DFT results

monoclinic GeN3Cl (No. 11) (in the PbN3Cl lattice) was studied in DFT (PBEsol) (remark: without LO-TO splitting), where its maximum zone-center phonon frequency (no LO-TO splitting) equals 2112 cm^-1. Within RPA@r²SCAN, trigonal Pd2Tl3 intermetallic (No. 164) is found to have a heat of formation of -0.2 eV per atom. MgSnSe2 (P-3m1) (on the lattice of MgGeSe2) was studied in N12-SX, where its computed direct gap Eg,dir equals 0.592 eV. cubic AgCoZnGa intermetallic (No. 216) was studied in MS-PBEl, where its computed VBM–CBM gap equals 0.0 eV. orthorhombic MgTiPd2 intermetallic (No. 71) was studied in r2SCAN meta-GGA, where its near-Fermi-level density of states (DOS, window half-width ≈ 0.4 eV) equals 0.785 states/eV per atom and its maximum phonon frequency at Γ (simulation cell) equals 299.8 cm^-1. tetragonal AgZnAsO4 (No. 82) was studied in DFT (PBEsol), where its heat of formation equals -1.1 eV per atom. Within r2SCAN meta-GGA, orthorhombic dibarium stannate (No. 55) is found to have an electron effective mass of 0.40 m0. Within r²SCAN-L, orthorhombic strontium iridium oxide Sr2IrO3 (No. 71) is found to have a near-Fermi-level density of states (DOS, window half-width ≈ 0.2 eV) of 0.288 states/eV per atom. orthorhombic Cu2GeS2Te (No. 44) (uniaxially strained by +2% along [010]) was studied in r2SCAN meta-GGA, where its computed direct gap Eg,dir equals 0.389 eV. tetragonal Mg2SnSiN4 (No. 121) (8 GPa) was studied in r2SCAN meta-GGA, where its lowest Γ-point phonon frequency excluding acoustic modes (imaginary reported as negative) equals 210.2 cm^-1, its ε∞ (isotropic average) equals 4.818, its directionally averaged long-wavelength refractive index equals 2.195 and its birefringence Δn (ne − no) equals -0.166. Experimentally, GaAs (F-43m) has a highest zone-centre phonon of 269.1 cm⁻¹ (polycrystal, 295 K, micro-Raman). zinc-blende gallium(III) arsenide (No. 216) was studied in DFT (PBEsol) (remark: without LO-TO splitting), where its maximum zone-center phonon frequency (no LO-TO splitting) equals 262 cm^-1. Within DFT (PBEsol), tetragonal NbNiCu2 intermetallic (No. 99) is found to have a second-order elastic constant C13 of 173.2 GPa, a second-order elastic constant C33 of 206.5 GPa, a second-order elastic constant C44 of 121.3 GPa, a Poisson's ratio (Voigt–Reuss–Hill average) of 0.364, a longitudinal sound speed in the polycrystalline material of 5.325 km s⁻¹ and a S-wave velocity of the polycrystalline material of 2.463 km s⁻¹. trigonal strontium cadmium hydride SrCd2H6 (No. 162) was studied in r2SCAN meta-GGA, where its static relative permittivity equals 31. Within r2SCAN meta-GGA, CoNiAgIr (Pmm2) is found to have a near-Fermi-level density of states (DOS, window half-width ≈ 0.2 eV) of 0.905 states/eV per atom, an average Fermi velocity of 2.661 10⁵ m/s, a spin polarization P close to the Fermi level of -54.29 % and a largest single-site spin moment (m_max) of 2.151 Bohr magnetons. tetragonal vanadium sulfide V3S2 (No. 139) was studied in HSE06+D3(BJ) (remark: doubtful: this method may have relaxed the cell to another structure than the given one; without LO-TO splitting), where its maximum zone-center phonon frequency (no LO-TO splitting) equals 439 cm^-1. Within r2SCAN meta-GGA, scheelite strontium tungsten oxide (+1.5% axial strain along [110] at fixed cross-section) is found to have a mean NN distance of 1.919 Å, a shortest W–X distance (X in the first shell) of 1.786 Å and a longest W bond length in the first coordination shell of 1.788 Å. orthorhombic niobium zirconium titanium nitride NbZrTi2N4 (No. 25) was studied in HSE06 hybrid DFT, where its near-Fermi-level density of states (DOS, window half-width ≈ 0.2 eV) equals 0.348 states/eV per atom. hexagonal YNi3Cu2 intermetallic (No. 191) (-0.75% biaxial strain parallel to (0001)) was studied in r2SCAN meta-GGA, where its lattice strain Δd/d0 of the (0001) planes equals 0.515 %. Within MACE-MPA-0 (machine-learned potential), trigonal strontium iridium rhodium selenide SrIrRhSe6 (No. 149) is found to have a second-order elastic constant C44 of 20.22 GPa, a Poisson's ratio (Voigt–Reuss–Hill average) of 0.352, a longitudinal sound speed in the polycrystalline material of 3.508 km s⁻¹, a S-wave velocity of the polycrystalline material of 1.677 km s⁻¹ and an elastic Debye temperature θD of 194.5 K. MgCd2Se3 (Cmc21) (-2% biaxial strain in the (001) plane) was studied in HSE06 hybrid DFT, where its cell volume per atom equals 27 A^3/atom. monoclinic mercury indium tin iodide HgIn2SnI4 (No. 12) was studied in MACE-MPA-0 (machine-learned potential), where its bulk modulus equals 10 GPa. tetragonal TiRh2Al intermetallic (No. 123) was studied in HSEsol (remark: without LO-TO splitting), where its maximum zone-center phonon frequency (no LO-TO splitting) equals 381 cm^-1. WMo2S5Te (P3m1) was studied in rVV10, where its heat of formation equals -0.8 eV per atom. Within HSE06 hybrid DFT, antiperovskite La3InO (1.5 GPa) is found to have a cell volume per atom of 26 A^3/atom. trigonal vanadium hafnium molybdenum carbide VHfMoC3 (No. 164) was studied in r²SCAN+SOC, where its near-Fermi-level density of states (DOS, window half-width ≈ 0.4 eV) equals 0.418 states/eV per atom. cubic francium sodium gallium fluoride Fr2NaGaF6 (No. 225) was studied in r2SCAN meta-GGA, where its static relative permittivity equals 8. Within LDA+SOC, orthorhombic NiIrCo2 intermetallic (No. 22) is found to have a near-Fermi-level density of states (DOS, window half-width ≈ 0.4 eV) of 1.616 states/eV per atom, a largest single-site spin moment (m_max) of 1.371 Bohr magnetons and a maximum absolute site-resolved orbital moment m_orb of 0.113 Bohr magnetons. Cd3Mg2S5 (R3m) was studied in DFT-LDA, where its cell volume per atom equals 24 A^3/atom. Within PET-MAD-S 1.6 (machine-learned potential), cubic sodium gold titanium sulfide NaAu3TiS4 (No. 215) is found to have a bulk modulus of 55 GPa. Within DFT (PBEsol), Sc2NiAl (P4/mmm) is found to have an elastic Debye temperature θD of 410.5 K. Within HSE06+D3, monoclinic B2BrI5 (No. 6) (4 GPa) is found to have a cell volume per atom of 30 A^3/atom. tetragonal Cd2SeS (No. 115) (m/n superlattice, m = 2, n = 2) was studied in PET-OMat-S (machine-learned potential), where its cell volume per atom equals 28 A^3/atom.